Calculated properties

- talmessite (Ca<sub>2</sub>MgH<sub>4</sub>As<sub>2</sub>O<sub>10</sub>): MACE-MPA-0 (machine-learned potential) lowest optical phonon at the zone centre (negative if imaginary) 88.89 cm⁻¹
- Zn<sub>2</sub>STe in R3m, #160, ε_[0001] = +2.25%, uniaxial: PBE volume 24.9 Å³ per atom
- WNbS<sub>3</sub>Se, free-standing 2D crystal, in-plane uniaxial ε = +1.5%, ⊥ shortest lattice translation: LDA density of states within about 0.2 eV of the Fermi level 0.518 states/eV per atom
- Ta3VO10 in Amm2, +1.6% biaxial strain in the (001) plane: PET-OMAD-S (machine-learned potential) energy relative to the unstrained cell 4.440 meV/atom, mean in-plane stress, positive in tension 2.702 GPa
- AgBiPI in R3m: LDA volume 25.4 Å³ per atom
- Tb<sub>4</sub>NiSb in P4/mcc, #124: PBE volume 26.9 Å³ per atom
- WSSe, free-standing 2D crystal, isotropic in-plane strain of -1.5%: PBE energy relative to the unstrained cell 7.030 meV/atom, mean in-plane stress, positive in tension -2.486 N/m
- ZrSnSe4, sheet, +1% uniaxial strain along a shortest lattice vector, other dimensions held: PET-OMAD-S (machine-learned potential) energy relative to the unstrained cell 0.758 meV/atom, uniaxial stress, positive in tension 0.574 N/m
- TiSiC<sub>2</sub> in P3m1, #156, -3% strain along [0001], no Poisson relaxation: r2SCAN mean electronic relative permittivity 11.20, long-wavelength refractive index (mean over directions) 3.346
- Ag3Br2I in I4/mmm: PBE+D3 calculated band gap 0.55 eV
- VWMoSi<sub>6</sub> in Fmm2, #42, +4.5% shear deformation between [100] and [010]: r2SCAN density of states within about 0.2 eV of the Fermi level 0.321 states/eV per atom
- Rb2CrW3O12 in C2/m: r2SCAN largest spin moment on one atom 1.990 μB
- In3Ga2Sb5 in R3m, +0.75% biaxial strain in the (0001) plane: LDA energy relative to the unstrained cell 1.136 meV/atom, mean in-plane stress, positive in tension 0.736 GPa
- Ta<sub>4</sub>GeC<sub>3</sub> in P-43m, #215: WC density of states within about 0.2 eV of the Fermi level 0.369 states/eV per atom
- WTi<sub>3</sub>Si<sub>3</sub>Ge in Pm, #6, (001)-plane biaxial strain: -1.2%: PBE density of states within about 0.2 eV of the Fermi level 0.486 states/eV per atom, energy relative to the unstrained cell 3.078 meV/atom, mean in-plane stress, positive in tension -2.754 GPa
- WCo<sub>2</sub>Ni<sub>2</sub>Si<sub>7</sub> in R3m, #160, (0001)-plane biaxial strain: -0.5%: GFN1-xTB (tight binding) (remark: doubtful: it relaxed to a cell whose proportions differ from the given one's by over 8%) volume 15.4 Å³ per atom
- Cd<sub>4</sub>S<sub>3</sub>Se in P3m1, #156: r²SCAN+D4 (remark: without LO-TO splitting) highest zone-center phonon 298 cm⁻¹
- InGa3Al3As7 in Cm: PBEsol volume 23.5 Å³ per atom
- CoAg<sub>3</sub> in Pmm2, #25, +3% strain along [100], no Poisson relaxation: PET-OMat-S (machine-learned potential) energy relative to the unstrained cell 6.621 meV/atom, uniaxial stress, positive in tension 4.128 GPa
- Ga<sub>5</sub>Al<sub>3</sub>N<sub>8</sub> in Cm, #8, (001)-plane biaxial strain: +1.2%: PBE longest distance from N to its first shell of neighbours 1.993 Å, strain normal to the (001) plane -0.558 %
- In5BP2As4 in P1: PBE density 4.926 g/cm³, mean distance to the nearest neighbour 2.385 Å, lattice constant a 4.347 Å, lattice constant b 7.210 Å, lattice constant c 10.95 Å, mean distance from the B site to its 4 nearest neighbours 2.388 Å
- BaCuB<sub>2</sub>O<sub>5</sub> in C2, #5, (001)-plane biaxial strain: +4.5%: PBE (remark: doubtful) calculated band gap 0.64 eV
- GaBPSb in P3m1, #156, (10-10)-plane biaxial strain: -0.8%: LDA lowest optical phonon at the zone centre (negative if imaginary) 72.71 cm⁻¹
- Sc<sub>2</sub>SeTe<sub>2</sub>, free-standing 2D crystal: r2SCAN ionization energy 5.68 eV
- KYSn2O6 in P4/mmm: HSE06@PBE calculated band gap 2.77 eV
- TiSnSe<sub>4</sub> in P2/m, #10: LDA volume 22.7 Å³ per atom
- BiSbSe<sub>2</sub>Te, free-standing 2D crystal: HSE06 (remark: doubtful) ionization energy 5.95 eV
- MgAl<sub>4</sub>ZrN<sub>6</sub> in Cm, #8: PET-OMAD-S (machine-learned potential) volume 11.5 Å³ per atom
- Sr<sub>2</sub>CaO<sub>3</sub> in P-3m1, #164, (0001)-plane biaxial strain: +2.4%: revPBE+D3 calculated smallest direct gap 3.596 eV
- TaVCN in R3m, #160: PBE density of states within about 0.2 eV of the Fermi level 0.434 states/eV per atom, mean Fermi velocity 4.625 10⁵ m/s
- Y<sub>3</sub>In<sub>2</sub>Al<sub>3</sub>N<sub>8</sub> in Cm, #8: PW91 calculated band gap 1.22 eV
- MgZn<sub>3</sub>O<sub>4</sub> in P3m1, #156, (0001)-plane biaxial strain: -0.8%: GW (G0W0@PBEsol) calculated smallest direct gap 2.547 eV; vs expt.: Mg0.25Zn0.75O (alloy, wurtzite, P63mc): band gap = 3.8 eV (film, 300 K, optical absorption)